{"formula": "CsCdAlTe3", "sg": "P2221", "xc": "HSE", "calculated band gap [eV]": 1.88}
{"formula": "BaZn(SeO3)2", "sg": "R-3", "xc": "GGA-PBE", "magnetic moment [μB/atom]": 0.00}
{"formula": "Ga2TeS2", "sg": "I41md", "xc": "DD-RSH-CAM with spin-orbit coupling", "calculated excess of the least direct gap over the band gap by DD-RSH-CAM [eV]": 0.07}
{"formula": "Rb(HF)F·H2O", "sg": "Pc", "xc": "r²SCAN+rVV10", "formation energy [eV/atom]": -1.83}
{"formula": "La2IrAu3Ga4", "sg": "P4mm", "xc": "r²SCAN", "density [g/cm³]": 10.89, "cohesive energy [eV/atom]": 4.43, "states at Fermi level [per eV per atom]": 0.57}
{"formula": "FeOsO4", "sg": "Cmmm", "xc": "r²SCAN", "density [g/cm³]": 8.13, "cohesive energy [eV/atom]": 5.38, "states at Fermi level [per eV per atom]": 0.20}
{"formula": "La2MnO4", "sg": "Cmce", "xc": "r²SCAN+U", "formation energy [eV/atom]": -3.18}
{"formula": "Mn5Ni3As4", "sg": "Pm", "xc": "r²SCAN", "bulk modulus [GPa]": 103}
{"formula": "KNbV2O8", "sg": "Pnma", "xc": "r²SCAN+rVV10", "calculated band gap [eV]": 2.09}
{"formula": "Sc2SnF8", "sg": "Cmmm", "xc": "r²SCAN+rVV10", "calculated band gap [eV]": 4.00}
{"formula": "LiCrS", "sg": "F-43m", "xc": "HSE", "calculated least direct gap [eV]": 1.25, "density [g/cm³]": 3.08}
{"formula": "CsCr2F6", "sg": "Imma", "xc": "r²SCAN+rVV10", "remark": "the magnetic order is undecided", "largest atomic moment [μB]": 2.88, "magnetisation [T]": 0.58, "size of the spin polarisation at Fermi level [%]": 100, "lead of parallel spins over the best other order [meV per magnetic atom]": 3}
{"formula": "KAsF6", "sg": "Fm-3m", "xc": "HSE", "calculated least direct gap [eV]": 8.39}
{"formula": "Nb3C2N", "sg": "P-3m1", "xc": "r²SCAN", "calculated band gap [eV]": 0.00}
{"formula": "La2Be2TiO7", "sg": "C2/c", "xc": "r²SCAN", "magnetic moment [μB/atom]": 0.00}
{"formula": "Fe3CrO6", "sg": "R3", "case": "transition: Curie", "xc": "r²SCAN disordered spins, mean field", "mean-field Curie temperature from disordered spins [K]": 927}
{"formula": "V4Os3Si", "sg": "Im-3m", "xc": "r²SCAN", "formation energy [eV/atom]": -0.28}
{"formula": "H30Si14C6O25", "sg": "P321", "xc": "an optimally tuned hybrid (PBE-based)", "calculated excess of the least direct gap over the band gap, by the optimally tuned hybrid [eV]": 0.20, "tuned share of exact exchange at short range [%]": 42.7, "spread of the Wannier function that it's tuned on [Å²]": 1.15}
{"formula": "KFeO2", "sg": "I-4", "xc": "r²SCAN+U", "volume [Å³/atom]": 15.2, "experiment": "KFeO2 (Pbca): volume = 15.55 Å³/atom (diffraction)"}
{"formula": "LiBeBO3", "sg": "Cc", "xc": "r²SCAN", "density [g/cm³]": 2.63, "energy above competing phases [meV/atom]": 40, "cohesive energy [eV/atom]": 6.01}
{"formula": "CsBiHg2Cl6", "sg": "Pc", "xc": "HSE", "calculated band gap [eV]": 3.37}
{"formula": "CuCoSe2Br4", "sg": "C2", "xc": "r²SCAN+rVV10", "formation energy [eV/atom]": -0.34}
{"formula": "tavorite-type LiNi(SO4)F", "xc": "r²SCAN+U", "largest atomic moment [μB]": 1.73, "magnetisation [T]": 0.00, "lead of parallel spins over the best other order [meV per magnetic atom]": -7}
{"formula": "K2PbO3", "sg": "Cmc21", "xc": "an optimally tuned hybrid (PBE-based, with a spin-orbit correction)", "calculated excess of the least direct gap over the band gap, by the optimally tuned hybrid [eV]": 0.01}
{"formula": "La2Pt2SiAs", "sg": "P-3m1", "xc": "r²SCAN", "shear modulus [GPa]": 37, "Young's modulus [GPa]": 101}
{"formula": "U3ZrSb5", "sg": "P63/mcm", "xc": "r²SCAN+rVV10", "volume [Å³/atom]": 26.0}
{"formula": "TaMo2B4", "sg": "Immm", "xc": "r²SCAN", "formation energy [eV/atom]": -0.60}
{"formula": "ZrIrB", "sg": "Pnma", "xc": "r²SCAN", "magnetic moment [μB/atom]": 0.00}
{"formula": "K3Fe2Cl9", "sg": "Cm", "xc": "r²SCAN+U", "magnetic moment [μB/atom]": 0.00}
{"formula": "GaBO3", "sg": "C2/c", "xc": "GGA-PBE", "magnetic moment [μB/atom]": 0.00}
{"formula": "CaSc2I6", "sg": "P312", "xc": "r²SCAN+rVV10", "volume [Å³/atom]": 36.5}
{"formula": "Li5(CN2)N", "sg": "P-6m2", "xc": "r²SCAN", "magnetic moment [μB/atom]": 0.00}